3R-tungsten(IV) selenide was studied in GFN1-xTB (tight binding), where its volume equals 18.8 Å³ per atom. In the lab, WSe2 (P63/mmc) shows a volume of 20.26 Å³/atom (diffraction).
ordered CoGe₀.₁₂₅Si₀.₈₇₅ [R3] was studied in vdW-DF-cx (remark: doubtful: it includes the strain energy of another functional's geometry), where its formation energy equals -0.61 eV per atom.
Within rSCAN, platinum is found to have an elastic constant C44 of 58.37 GPa. In the lab, Pt (Fm-3m) shows a C44 of 76.5 GPa (fcc).
Within Stillinger-Weber (force field), ordered Hg₀.₅Zn₀.₅Se [P3m1] (biaxially strained by +0.8% in the (0001) plane) is found to have an energy relative to the unstrained cell of 1.147 meV/atom and a mean in-plane stress, positive in tension of 0.894 GPa.
Within LDA, fluorite-type nickel disilicide (-1.6% [001] uniaxial strain) is found to have a density of 4.963 g/cm³, a mean distance to the nearest neighbour of 2.320 Å, a shortest distance from Ni to its first shell of neighbours of 2.320 Å, a longest distance from Ni to its first shell of neighbours of 2.320 Å and a mean transverse strain of 0.660 %. As measured, unstrained NiSi2 (Fm-3m) has a density of 4.83 g/cm³.
Within PBEsol, Zr₂HfN₃ [I4/mmm] (-1.6% [001] uniaxial strain) is found to have a mean transverse strain of 0.271 %.
W3MoSe4Te4 [P3m1] was studied in r2SCAN (remark: doubtful: it includes the strain energy of another functional's geometry), where its formation energy equals -0.37 eV per atom.
Within SevenNet-l3i5 (machine-learned potential), wurtzite SiGe [P63mc] is found to have a bulk modulus of 72 GPa.
Within SevenNet-l3i5 (machine-learned potential), copper indium disulfide [P6₃/mmc] is found to have a bulk modulus of 54 GPa. When CuInS2 (I-42d) is measured, the bulk modulus is 75 GPa.
Within LAK, InAl2N3 [Cc] (+1.5% biaxial strain in the (010) plane) is found to have a mean electron effective mass of 0.27 electron masses.
Within r2SCAN, cesium hexaiodohafnate [Fm-3m] is found to have a lowest optical phonon at the zone centre (negative if imaginary) of 15.39 cm⁻¹, a mean electronic relative permittivity of 3.771, a long-wavelength refractive index (mean over directions) of 1.942 and a birefringence (extraordinary less ordinary index) of 0.000.
GeGaSbS₄ [I-4m2] was studied in PBE, where its density equals 4.298 g/cm³, its mean distance to the nearest neighbour equals 2.507 Å, its lattice constant a equals 5.392 Å, its lattice constant c equals 10.43 Å and its mean distance from the Ga site to its 6 nearest neighbours equals 2.600 Å.
Within rev-vdW-DF2, B₂NAs [P-6m2] is found to have a formation energy of 0.69 eV per atom.
PbZnS₂ [P4/nmm] (under 2 GPa) was studied in rVV10, where its volume equals 24.0 Å³ per atom.
ordered Sn₀.₂₅Si₀.₇₅ [P3m1] (+1.2% [1-100] uniaxial strain) was studied in GFN1-xTB (tight binding) (remark: without LO-TO splitting), where its highest zone-center phonon frequency equals 446 cm⁻¹.
Within PBEsol, ordered Sn₀.₅Si₀.₅O₂ [P-42₁m] is found to have a bulk modulus of 228 GPa.
rock-salt PbTe [Fm-3m] (+1.5% uniaxial strain along [001], other dimensions held) was studied in GW (G₀W₀@PBE), where its calculated smallest direct gap equals 1.166 eV. In the lab, unstrained PbTe (rocksalt, Fm-3m) shows a smallest direct gap of 0.32 eV (300 K).
Within HSE06, a sheet of CuInP2Se6 is found to have a calculated band gap of 1.62 eV.
ZrHf₆C₇ [R-3m] was studied in r2SCAN, where its volume equals 12.5 Å³ per atom.
Within r2SCAN, SnMg₂SiN₄ [I-4] is found to have a formation energy of -0.89 eV per atom.
Within PBE+U, NiSnNb2O8 [C2/m] (+1% biaxial strain in the (001) plane, other dimensions held) is found to have a mean electron effective mass of 1.71 electron masses.
CdHgSTe [P3m1] was studied in PBEsol, where its lattice constant a equals 4.364 Å, its lattice constant c equals 7.173 Å, its density equals 6.634 g/cm³, its mean distance to the nearest neighbour equals 2.615 Å, its shortest distance from S to its first shell of neighbours equals 2.544 Å and its longest distance from S to its first shell of neighbours equals 2.604 Å.
Within PW91, Pb3ZrTi2O9 [P4mm] (+1% uniaxial strain along [001], other dimensions held) is found to have a calculated smallest direct gap of 1.973 eV.
Within PBEsol, Hf₂LaKO₆ [Amm2] (under 4 GPa) is found to have a lattice constant a of 8.171 Å, a lattice constant b of 5.702 Å, a lattice constant c of 5.714 Å, a density of 7.871 g/cm³, a mean distance to the nearest neighbour of 2.168 Å and a shortest distance from O to its first shell of neighbours of 2.018 Å.
Within LAK, NbTaLi₂O₆ [Pmm2] (+2.4% shear deformation between [010] and [001]) is found to have a calculated band gap of 2.55 eV.
cinnabar (mercury(II) sulfide) was studied in PBEsol, where its density equals 8.420 g/cm³, its mean distance to the nearest neighbour equals 2.412 Å and its lattice constant c equals 9.417 Å. Measurements on it find a density of 8.1 g/cm³ (alpha, 298 K) and a = 4.149, c = 9.495 Å (α, cinnabar).
Al₂FeMn [P4/mmm] was studied in optB86b-vdW (remark: doubtful: it includes the strain energy of another functional's geometry), where its formation energy equals -0.31 eV per atom.
Within PBEsol, potassium chloropalladite [P4/mmm] (biaxially strained by -0.75% in the (001) plane) (remark: without LO-TO splitting) is found to have a highest zone-center phonon frequency of 337 cm⁻¹. As measured, unstrained K2PdCl4 (P4/mmm) has a highest zone-centre phonon of 336 cm⁻¹ (vibrational spectroscopy).
AgCaO₂ [Cmme] (+2.4% [001] uniaxial strain) was studied in PBEsol, where its longest distance from Ag to its first shell of neighbours equals 2.253 Å and its mean transverse strain equals -0.610 %.
Sn₃S₂Te [P-3m1] was studied in PET-MAD-S 1.6 (machine-learned potential) (remark: without LO-TO splitting), where its highest zone-center phonon frequency equals 186 cm⁻¹.
monostrontium ruthenate [C2/m] (biaxially strained by -1% in the (100) plane) was studied in PBE, where its lattice constant a equals 9.762 Å, its lattice constant b equals 5.555 Å, its lattice constant c equals 7.829 Å, its density equals 5.998 g/cm³, its mean distance to the nearest neighbour equals 2.141 Å and its shortest distance from Ru to its first shell of neighbours equals 1.946 Å. Experimentally, unstrained SrRuO3 (orthorhombic, Pnma) has a density of 6.484 g/cm³.
Nb₅TaN₆ [P-6] was studied in MACE-MPA-0 (machine-learned potential), where its shear modulus (Hill average) equals 99.97 GPa, its Young's modulus (Hill average) equals 272.3 GPa, its elastic constant C11 equals 443.7 GPa, its elastic constant C12 equals 282.6 GPa, its elastic constant C13 equals 238.1 GPa and its elastic constant C33 equals 560.3 GPa.